tetragonal perovskite BaTiO3: calculated and measured properties

Lattice constant c. Calculations give 4.356 Å with vdW-DF2, 4.094 Å with revPBE+D3, 4.11 Å with HSE06, 4.054 Å with PBEsol, 4.129 Å with PBE0, 4.105 Å with optB88-vdW, 4.118 Å with SCAN, 4.567 Å with BLYP, 4.227 Å with PBE, 4.082 Å with rev-vdW-DF2, 4.094 Å with PBE+D3, 4.21 Å with LAK, 3.975 Å with LDA and 4.11 Å with r2SCAN. Experiment gives 4.034 Å (tetragonal, phase stable 278-393 K) and 4.036 Å (tetragonal perovskite, 298 K).

C11. Calculations give 330 GPa with HSE06+D3. Experiment gives 211 GPa (Brillouin scattering) and 243 GPa (tetragonal, single crystal, constant electric field).

Electronic dielectric constant. Calculations give 5.825 with PBE, 5.07 with r2SCAN+rVV10 with independent particles and HSE06's gap, 5.473 with AK13, 5.262 with RPBE+U, 5.455 with r2SCAN, 5.517 with r2SCAN+D3(BJ)-ATM, 5.381 with revPBE+U, 5.737 with PBEsol+U, 4.98 with r2SCAN shifted to the HSE06 gap, 4.91 with HSE06, 5.639 with PBE+U, 6.282 with LDA, 6.206 with PBEsol and 6.398 with SOGGA. Measurements give 5.76 (square of refractive index), 5.8 (from n squared), 5.4 and 5.3 (tetragonal perovskite, single crystal, ellipsometry).

C12. Calculations give 113 GPa with HSE06+D3. In the lab it is 107 GPa (Brillouin scattering) and 128 GPa (tetragonal, 298 K).

C33. Calculations give 160 GPa with HSE06+D3. Experiment gives 164.86 GPa (tetragonal, single crystal, 298 K) and 165 GPa.